[MACE-MPA-0 (machine-learned potential)] Sc2Ga2AlN5 (space group R-3m): shear modulus (Hill average) = 113.2 GPa, Young's modulus (Hill average) = 288.9 GPa, elastic constant C11 = 410.7 GPa, elastic constant C12 = 141.2 GPa, elastic constant C13 = 93.00 GPa, elastic constant C33 = 457.5 GPa
[PET-OMat-S (machine-learned potential)] Ga3P2Sb (space group I-4m2): bulk modulus = 62 GPa
[DFT-r2SCAN] ThWB4 (space group Cmmm): formation energy = -0.56 eV/atom
[DFT-r2SCAN] Mo2SeTe3 (space group P3m1), -1% uniaxial strain along [0001]: calculated smallest direct gap = 0.745 eV
[mBJ] wurtzite AlN, +2% uniaxial strain along [0001], other dimensions held: hole mass (harmonic mean over directions) = 0.850 m_e
[MACE-MPA-0 (machine-learned potential)] ZnO (space group P42/mmc): formation energy = -1.28 eV/atom; vs measured: ZnO (hexagonal, P63mc): formation enthalpy -351 kJ/mol (298 K)
[DFT-PBE] MgZn2O3 (space group Cm), -1% biaxial strain in the (010) plane: mean electron effective mass = 0.22 m_e
[PBE+U] CdFeNi4O8 (space group F-43m, cubic): largest spin moment on one atom = 4.180 μB
[MACE-MPA-0 (machine-learned potential)] TaNb2VO10 (space group P-4, tetragonal) (remark: doubtful): shear modulus (Hill average) = 36.75 GPa, Young's modulus (Hill average) = 94.21 GPa, elastic constant C11 = 182.8 GPa, elastic constant C12 = 61.92 GPa, elastic constant C13 = 39.68 GPa, elastic constant C33 = 73.70 GPa
[DFT-PBE] InGa2SbAs2 (space group P3m1, trigonal): formation energy = -0.22 eV/atom
[rigid-ion Morse (force field)] alpha-quartz SiO2 (space group P3221, trigonal), +3% uniaxial strain along [1-100], other dimensions held (remark: without LO-TO splitting): highest zone-center phonon frequency = 1051 cm-1; vs measured: unstrained SiO2 (P3221): highest zone-centre phonon 1157 cm⁻¹ (1.5 K, infrared reflectivity fit)
[DFT-r2SCAN] InNbTe4 (space group Imma, orthorhombic): calculated band gap = 0.00 eV
[TPSS] Mg2GeSiO6 (space group Cc, monoclinic), +3.6% uniaxial strain along [010], other dimensions held: calculated band gap = 3.76 eV
[DFT-PBE] Mg2HfSnO6 (space group P4/mmm, tetragonal): formation energy = -2.04 eV/atom
[DFT-r2SCAN] Sn4ZnS5 (space group I4/mmm, tetragonal) (remark: doubtful: the gap is so narrow that the bands may be inverted): hole mass (harmonic mean over directions) = 0.248 m_e
[MACE-MPA-0 (machine-learned potential)] NbC (space group P-6m2, hexagonal): volume = 11.8 Å³/atom; vs measured: NbC (Fm-3m): volume 11.16 Å³/atom (diffraction)
[HSE06@PBE] SnO, 2D sheet, +4% uniaxial strain in its plane, at right angles to a shortest lattice vector: electron affinity = 2.73 eV
[MS2] SiC (space group Cm, monoclinic) (remark: doubtful: it includes the strain energy of another functional's geometry): formation energy = 0.66 eV/atom; vs measured: SiC (β, cubic, F-43m): formation enthalpy -65.3 kJ/mol (298 K)
[DFT-PBE] tetragonal BaTiO3 (space group P4mm, tetragonal), +1.2% uniaxial strain along [110]: calculated smallest direct gap = 2.165 eV; vs measured: unstrained BaTiO3 (tetragonal, P4mm): smallest direct gap 3.13 eV (single crystal, 298 K, from k^2 extrapolation, optical absorption edge)
[DFT-PBE] wurtzite BAs (space group P63mc): lowest optical phonon at the zone centre (negative if imaginary) = 133.8 cm⁻¹
[DFT (LDA)] Sr2TiNbO6 (space group P4/mmm), -3% biaxial strain in the (001) plane: density of states within about 0.2 eV of the Fermi level = 0.197 states/eV per atom
[DFT-PBE] InGaAl2N4 (space group Pm, monoclinic): volume = 12.1 Å³/atom
[DFT-r2SCAN] LaLuY2O6 (space group Pm), -1% uniaxial strain along [010] (remark: doubtful): mean electron effective mass = 1.21 m_e
[PBE+D3(BJ)] LiAuTe (space group Fddd, orthorhombic): mean electron effective mass = 0.37 m_e
[DFT-PBE] CdAl2GeO6 (space group R3, rhombohedral), +1.5% shear strain between [1-100] and [11-20]: mean distance to the nearest neighbour = 1.918 Å, shortest distance from Ge to its first shell of neighbours = 1.896 Å, longest distance from Ge to its first shell of neighbours = 2.031 Å
[revTPSS] theta-Ni2Si (remark: doubtful: it includes the strain energy of another functional's geometry): formation energy = -0.59 eV/atom; vs measured: Ni2Si (Pnma): formation enthalpy -132 kJ/mol, or -0.456 eV/atom
[PET-OMat-S (machine-learned potential)] K2TiF6 (space group P-3m1, trigonal), +4.5% shear strain between [11-20] and [1-100]: energy relative to the unstrained cell = 1.753 meV/atom, shear stress = 0.787 GPa
[DFT-PBEsol] Co5Ni2SiGe3 (space group P-6m2, hexagonal), at 9 GPa: net magnetic moment = 0.16 μB/atom
[PBE+U] EuIrGe (space group Pnma, orthorhombic): lattice constant a = 7.493 Å, lattice constant b = 4.523 Å, lattice constant c = 7.269 Å
[vdW-DF-C09] ordered NbAs0.5P0.5 (space group Imm2, orthorhombic), +1.6% biaxial strain in the (001) plane, other dimensions held: energy relative to the unstrained cell = 11.79 meV/atom, mean in-plane stress, positive in tension = 6.799 GPa
[HSE06@PBE] C2Si (space group P3m1, trigonal): calculated band gap = 2.23 eV
[DFT-PBE] Au3La (space group Fm-3m): lowest optical phonon at the zone centre (negative if imaginary) = 56.82 cm⁻¹